Calculated properties

| compound | symmetry | system | expt. | functional | remark | result |
|---|---|---|---|---|---|---|
| Sr3Fe2MoO9 | P21/c | - | - | r2SCAN+U | - | density ρ 5.54 g/cc; formation energy ΔEcp relative to the most competing phases -4 meV atom⁻¹ |
| ordered Ba₀.₅Ca₀.₅Ga₂O₄ | Imm2, no. 44 | - | - | HSEsol | - | E_form -2.40 eV/atom |
| chalcopyrite AgAlSe₂ | I-42d, no. 122 | - | - | hybrid DFT (HSE06) | - | HSE06 maximum zone-center phonon frequency without the non-analytical term correction 362 1/cm; HSE06 Raman efficiency of the most intense line between 150 and 450 cm⁻¹ 734.7 10⁻⁹ per cm and steradian; total Raman dS/dΩ (HSE06, non-LO modes, 150–450 cm⁻¹) 838.0 10⁻⁹ per cm and steradian; HSE06 peak area of the strongest Raman mode in the 150–450 cm⁻¹ region, normalized to the area of the entire spectrum 56 %; wavenumber of the most intense Raman band in the 150–450 cm⁻¹ region at the HSE06 level 173 1/cm |
| Cu₃AsS₄ | I-42m, no. 121 | - | Cu3AsS4 (phase not stated): formation enthalpy -172.2 kJ/mol (298 K, EMF) | r2SCAN+rVV10 | - | E_form -0.29 eV/atom |
| Sc₃SeS₂ | Immm, no. 71 | compare: mixture | - | DFT (LDA) | - | DFT-LDA atomic volume 17.38 Å³ per atom; LDA formation energy -1.978 eV/atom |
| Sc₆HO | P-31c, no. 163 | - | - | DFT (r2SCAN) | the magnetic order is undecided | largest atomic magnetic moment 0.20 μ_B; magnetization 0.00 T; magnitude of the spin polarization at the Fermi level 0.00 %; energy gain of the FM state over the most stable alternative spin configuration 0.0 meV per magnetic atom |
| LiNbO3-type ZnSnO₃ | - | - | - | PBEsol, with the gap widened to HSE06's | - | high-frequency dielectric constant with the band gap corrected to the HSE06 value 4.2; static dielectric constant with the band gap corrected to the HSE06 value 16.8 |
| MgP₂ | Pna2₁, no. 33 | - | - | HSEsol | - | atomic volume 22.7 Å³ per atom |
| Na4FeO3 | Cc | - | formation enthalpy -1206 kJ/mol (298 K, acid solution calorimetry) | r2SCAN+U | - | E_form -1.52 eV/atom |
| LaPd₆Cu₆ | Immm, no. 71 | - | - | DFT (r2SCAN) | - | ratio of the two largest principal plasma energies (smaller/larger) 0.87; flat-surface solar absorptance 39 %; daylight transmittance at a film thickness of 10 nm 26 %; plasmonic figure of merit −ε′/ε″ at 633 nm 0.24; R(633 nm) 58 %; ΔR between polarizations at 633 nm 5 points |
| LuBiTe₃ | R3m, no. 160 | - | - | DFT (r2SCAN) | - | electron-phonon coupling strength calculated with r2SCAN for 0.05 added electrons per atom 0.81; r2SCAN logarithmically averaged phonon energy ħω_log with 0.05 added electrons per atom 7.0 meV; superconducting critical temperature Tc at an electron doping of 0.05 per atom (anisotropic theory, r2SCAN) 4.3 K; r2SCAN superconducting transition temperature at a doping of 0.05 electrons per atom 3.7 K |
| chalcopyrite MgSnP₂ | - | - | - | HSEsol | - | atomic volume 24.5 Å³ per atom |
| Li₂SbF₅ | Cm, no. 8 | - | - | HSE06 with spin-orbit coupling where it matters, over all directions | - | me* 1.69 m₀ |
| VPd6Al | P4/mmm | - | - | DFT (r2SCAN) | - | E_form -0.47 eV/atom |
| Ag2NiMnO4 | P2/m | - | - | PBEsol+U, on the structure from r2SCAN+U, of the electrons alone, at long wavelengths | - | birefringence magnitude 0.195; refractive index 3.170 |
| Ta₂Pd | Fmmm, no. 69 | (113) facet | - | DFT (r2SCAN) | - | work function Φ 4.61 eV |